DFT results

HSE06@PBE gives Na2HfWO6 (space group C2) a calculated band gap of 5.32 eV.
GGA-PBE predicts that HfZrAs2P2 (space group Pm) (+2.4% uniaxial strain along [100]) has a calculated band gap of 0.00 eV.
HSEsol predicts that ordered Sn0.5Ge0.5O2 (space group Cmmm) has a calculated band gap of 2.74 eV.
GLLB-SC gives aktashite (Cu6Hg3As4S12) (under uniaxial strain of +3% in the [0001] direction) a calculated band gap of 1.11 eV.
HSE predicts that SiGe7 (space group P-43m) (-1% biaxial strain in the (110) plane) has a calculated band gap of 0.72 eV.
GW (G₀W₀@PBE) gives ordered Si0.5Ge0.5 (space group P3m1) a calculated band gap of 0.84 eV. In experiments on Si0.5Ge0.5 (alloy, amorphous), the optical gap is 1.43 eV (film, hydrogenated a-Si,Ge:H, about 50 at.% Ge, magnetron sputtered, Tauc plot).
r2SCAN+rVV10 predicts that SnBiSbTe4 (space group R3m) has a calculated band gap of 0.43 eV.
PBE0@PBE predicts that TlCdLaMoO6 (space group F-43m) has a calculated band gap of 4.18 eV.
PBE+D3 predicts that Ba2CaAs2 (space group Cmc21) (+3.6% biaxial strain in the (001) plane) has a calculated band gap of 1.06 eV.
HSE gives MgZn3Se2Te2 (space group Pm) a calculated band gap of 2.03 eV.
WC predicts that alpha-quartz SiO2 (space group P3221) has a calculated band gap of 5.72 eV. Experimentally, it has a band gap of 8.9 eV (hexagonal, direct).
HSE gives AlGa3Sb4 (space group P-43m) a calculated band gap of 0.61 eV.
rSCAN predicts that rutile-type CoF2 has a calculated band gap of 1.45 eV.
TPSS gives WTiV2O8 (space group P2/m) (pressurized to 8 GPa) a calculated band gap of 0.00 eV.
HSE06@PBE gives ordered In0.5Al0.5N (space group I-42d) a calculated band gap of 2.51 eV. In the lab, In0.5Al0.5N (alloy, wurtzite, P63mc) shows an optical gap of 2.56 eV (film, sputtered on sapphire, degenerate n-type 10^20-10^21 cm-3, Burstein-Moss shifted).
PBE0@PBE predicts that SiC (space group P3m1) (ε_biax = +1.5% in the (0001) plane) has a calculated band gap of 3.24 eV. As measured, unstrained SiC (6-layer polytype, P63mc) has a band gap of 3.02 eV (optical).